MgRhSi (space group Pnma)
functional: r²SCAN+rVV10
modulus of rigidity (G): 59 GPa
tensile modulus: 156 GPa

1T-TiTe2 (space group P-3m1)
functional: r²SCAN+rVV10
volume: 27 Å^3/atom
expt.: volume 26.76 Å³/atom (diffraction)

HfTaRe (space group P4/nmm)
functional: r2SCAN
ΔH_f: -0.3 eV per atom

ZrGeSb (space group P4/nmm)
functional: r²SCAN+rVV10
net spin moment: 0.0 μB/atom

Bi12MnIn3O28 (space group P1), (010) surface
functional: r2SCAN
remark: may be polar
surface energy: 0.6 J m⁻²

Mn2Co3Si (space group P-3m1)
functional: the RPA on formation and cohesion (on r²SCAN's orbitals)
E_coh (RPA): 3.92 eV per atom

Na2Sr6Ni (space group Fm-3m)
functional: r²SCAN+rVV10
bulk modulus B: 13 GPa

Hg5TeS4 (space group P3m1)
functional: r²SCAN+rVV10
remark: with most of the surface rearranged
Wulff shape flatness: 1
weighted surface energy γ̄ (Wulff shape): 0.277 J m⁻²

(102) Ag2BeSiTe4 surface (space group I-4)
functional: r²SCAN+rVV10
electron affinity at the semilocal level: 3.90 eV
ionization potential (semilocal DFT): 5.26 eV

Zn4In2O7 (space group P63/mmc)
functional: r2SCAN
net spin moment: 0.0 μB/atom

(110) Ir2Al3 surface (space group Immm)
functional: r2SCAN
surface energy: 1.4 J m⁻²

AuSb2 (space group Pa-3)
functional: r²SCAN+rVV10
modulus of rigidity (G): 31 GPa
tensile modulus: 83 GPa